Calculated properties

Crystal; Symmetry; Case; experimental value; Method; Result
MgHgSe2; I-42d; temperature: 300; -; r2SCAN+rVV10; lattice thermal conductivity along c at 300 K by the Boltzmann equation in r2SCAN 0.74 W/(m K)
LaScS3; Pnma; temperature: 300; -; DFT (r2SCAN); lattice thermal conductivity along c at 300 K by the Boltzmann equation in r2SCAN 2.08 W/(m K)
AgZn2InS4; I-4; temperature: 300; -; DFT (r2SCAN); lattice thermal conductivity along c at 300 K by the Boltzmann equation in r2SCAN 3.54 W/(m K)
ZnAl2GeN4; Pmn21; temperature: 300; -; DFT (r2SCAN); lattice thermal conductivity along c at 300 K by the Boltzmann equation in r2SCAN 75.94 W/(m K)
Sc3InS6; I4_1/amd; temperature: 300, grain: 50; -; DFT (r2SCAN); "lattice thermal conductivity along c at 300 K by the Boltzmann equation in r2SCAN 5.67 W/(m K); share of the lattice thermal conductivity in r2SCAN at 300 K that is left in grains of 50 nm 37.9 %"
chalcopyrite MgGeAs2; -; -; -; DFT (r2SCAN); lattice thermal conductivity along c at 300 K by the Boltzmann equation in r2SCAN 17.08 W/(m K)
InGeSe; R-3m; -; -; r2SCAN+rVV10; "lattice thermal conductivity along c at 300 K by the Boltzmann equation in r2SCAN 1.93 W/(m K); free path beyond which half of the heat is carried at 300 K by the Boltzmann equation in r2SCAN 94.7 nm; share of the heat-carrying phonons' scattering that is by four-phonon collisions at 300 K by the Boltzmann equation in r2SCAN 12.8 %"
Ga2GeS; I-42d; temperature: 300; -; DFT (r2SCAN); lattice thermal conductivity along c at 300 K by the Boltzmann equation in r2SCAN 9.32 W/(m K)
CdZn4Se5; I-4; temperature: 300; -; r2SCAN+rVV10; lattice thermal conductivity along c at 300 K by the Boltzmann equation in r2SCAN 7.95 W/(m K)
CuZn2AlS4; I-4; temperature: 300; -; DFT (r2SCAN); lattice thermal conductivity along c at 300 K by the Boltzmann equation in r2SCAN 12.13 W/(m K)
CaY2O4; Pnma; temperature: 300; -; DFT (r2SCAN); lattice thermal conductivity along c at 300 K by the Boltzmann equation in r2SCAN 2.18 W/(m K)
2H-MoSe2; -; temperature: 300; thermal conductivity = 2.5 W/(m K) (along c, 295 K, time-domain thermoreflectance); r2SCAN+rVV10; lattice thermal conductivity along c at 300 K by the Boltzmann equation in r2SCAN 3.12 W/(m K)
ZnInAsSe; Pmn2_1; temperature: 300; -; DFT (r2SCAN); lattice thermal conductivity along c at 300 K by the Boltzmann equation in r2SCAN 9.29 W/(m K)
Ag2BeGeO4; I-4; -; -; DFT (r2SCAN); lattice thermal conductivity along c at 300 K by the Boltzmann equation in r2SCAN 1.25 W/(m K)
AgCdAlTe3; C222_1; temperature: 300; -; DFT (r2SCAN); lattice thermal conductivity along c at 300 K by the Boltzmann equation in r2SCAN 2.10 W/(m K)
Zn2GeTe4; I-4; temperature: 300; -; DFT (r2SCAN); lattice thermal conductivity along c at 300 K by the Boltzmann equation in r2SCAN 3.92 W/(m K)
MgSiAsP; Cc; temperature: 300; -; DFT (r2SCAN); lattice thermal conductivity along c at 300 K by the Boltzmann equation in r2SCAN 17.94 W/(m K)
Ag2ZnSiS4; I-4; temperature: 300; -; DFT (r2SCAN); lattice thermal conductivity along c at 300 K by the Boltzmann equation in r2SCAN 0.60 W/(m K)
FeB2; Pnma; temperature: 300, grain: 100; -; DFT (r2SCAN); lattice thermal conductivity along c at 300 K by the Boltzmann equation in r2SCAN 51.64 W/(m K)
ScAlCO; R-3m; temperature: 300; -; DFT (r2SCAN); lattice thermal conductivity along c at 300 K by the Boltzmann equation in r2SCAN 16.83 W/(m K)
CaSnO3; R-3; temperature: 300; CaSnO3 (Pnma): thermal conductivity = 0.0302 W/(cm K) (317.9 K, specimen density 5.08 g/cm3, 0.57% water absorption, second run); DFT (r2SCAN); lattice thermal conductivity along c at 300 K by the Boltzmann equation in r2SCAN 9.51 W/(m K)
ZnBeTe2; I-42d; temperature: 300; -; r2SCAN+rVV10; lattice thermal conductivity along c at 300 K by the Boltzmann equation in r2SCAN 15.85 W/(m K)
GaAlN2; Pna2_1; temperature: 300; -; DFT (r2SCAN); lattice thermal conductivity along c at 300 K by the Boltzmann equation in r2SCAN 108.63 W/(m K)
CdInSbTe; Pmn2_1; temperature: 300; -; r2SCAN+rVV10; lattice thermal conductivity along c at 300 K by the Boltzmann equation in r2SCAN 4.68 W/(m K)